compound, space group, case, functional, remark, result, expt.
NbTaV, Imma, -, DFT (PBEsol), -, aggregate compressional wave velocity V_P 4.942 km/s; isotropic aggregate V_S 2.185 km/s; Debye temperature from elastic constants 287.9 K, -
B3N2P, Imm2, -, GFN1-xTB (tight binding), -, atomic volume 7.8 A^3/atom, -
CdPb3Sn2S6, Pm, at 6 GPa, DFT (PBEsol), without LO-TO splitting, maximum zone-center phonon frequency (no LO-TO splitting) 267 1/cm, -
CaH2, Fm-3m, -, mBEEF, -, atomic volume 14.0 A^3/atom, CaH2 (Pnma): volume = 11.98 Å³/atom (diffraction)
Si₃C, #156, -, GAM, -, calculated electronic band gap 0.00 eV, -
Zr2Ti2SiGe, Imma, -, hybrid DFT (HSE06), -, formation enthalpy -0.84 eV/atom, -
AgMnO2, C2/m, +1% biaxial strain in the (100) plane, mBEEF, not the ground state, maximum local spin moment 3.756 Bohr magnetons, -
Ba₄SSe₃, #166, at the lattice parameters of Pb₄SSe₃, PET-MAD-S 1.6 (machine-learned potential), without LO-TO splitting, maximum zone-center phonon frequency (no LO-TO splitting) 263 1/cm, -
lithium magnesium borate, #2, -, DFT (LDA), -, atomic volume 9.2 A^3/atom, -
NiZnAs, F-43m, -, DFT (LDA), -, DOS near E_F (about ±0.4 eV) 0.384 states/eV per atom, -
potassium hydrosulfide, #63, -, DFT (LDA), -, calculated direct band gap 2.778 eV, -
sodium lithium telluride (NaLi₃Te₂), #115, -, DFT (PBEsol), -, wavenumber of the lowest-lying optical phonon at the Brillouin zone centre (negative if imaginary) 68.06 1/cm; average high-frequency dielectric constant 4.847; polarization-averaged long-wavelength refractive index 2.202; Δn (n_e − n_o) -0.003, -
Fr₅HBr₄, #87, -, hybrid DFT (HSE06), -, calculated electronic band gap 3.54 eV, -
Pb5C4Ge, I-4m2, +0.5% biaxial strain in the (001) plane, DFT (PBEsol), -, wavenumber of the lowest-lying optical phonon at the Brillouin zone centre (negative if imaginary) 28.46 1/cm, -
GeSi₃, #122, uniaxial [100] strain of +1.5%, DFT (PBEsol), -, atomic volume 20.8 A^3/atom, -
B2 cobalt aluminide, #221, -, MS2, -, calculated electronic band gap 0.00 eV, "band gap = 0 eV (metallic, no gap)"